Calculated properties

AgSbSeTe (P3m1) by PBE => average volume per atom 26.9 Å³/atom
HgZnTe2 (P3m1) by Stillinger-Weber (force field) => average volume per atom 30.9 Å³/atom
body-centered cubic elemental potassium by r2SCAN => average volume per atom 76.4 Å³/atom; vs experiment: volume = 75.62 Å³/atom (diffraction)
H4CdZnO4 (P2/m) by MACE-MPA-0+D3(BJ) (machine-learned potential) => average volume per atom 9.2 Å³/atom
Hg2ZnCdTe4 (I-42m) by PBEsol => average volume per atom 32.7 Å³/atom
GaBP2 (R3m) by PET-MAD-S 1.6+D3(BJ) (machine-learned potential) => average volume per atom 15.5 Å³/atom
Sn2SiGeO8 (P1) by r2SCAN+D3(BJ)-ATM => average volume per atom 15.9 Å³/atom
B1 lanthanum monoselenide by PBEsol => average volume per atom 27.3 Å³/atom; vs experiment: volume = 27.82 Å³/atom (diffraction)
FeMoSi2 (P21) by PBEsol => average volume per atom 12.6 Å³/atom
CaCuP (P63/mmc) by PBEsol => average volume per atom 17.9 Å³/atom
ZrSn3O8 (I-42m) by rigid-ion Morse (force field) => average volume per atom 11.4 Å³/atom
GeSb2Se2Te2 (R3m) by LDA => average volume per atom 26.9 Å³/atom
CdHg2Te3 (P3m1) by r2SCAN => average volume per atom 35.5 Å³/atom
V4Fe4Bi3Sb (P-43m) by r2SCAN => average volume per atom 16.7 Å³/atom
Pb2SSe (P4/nmm) by PBEsol => average volume per atom 27.1 Å³/atom
iridium(IV) selenide (C2/m) by PET-OMat-S (machine-learned potential) => average volume per atom 20.0 Å³/atom; vs experiment: IrSe2 (Pnma): volume = 19.35 Å³/atom (diffraction)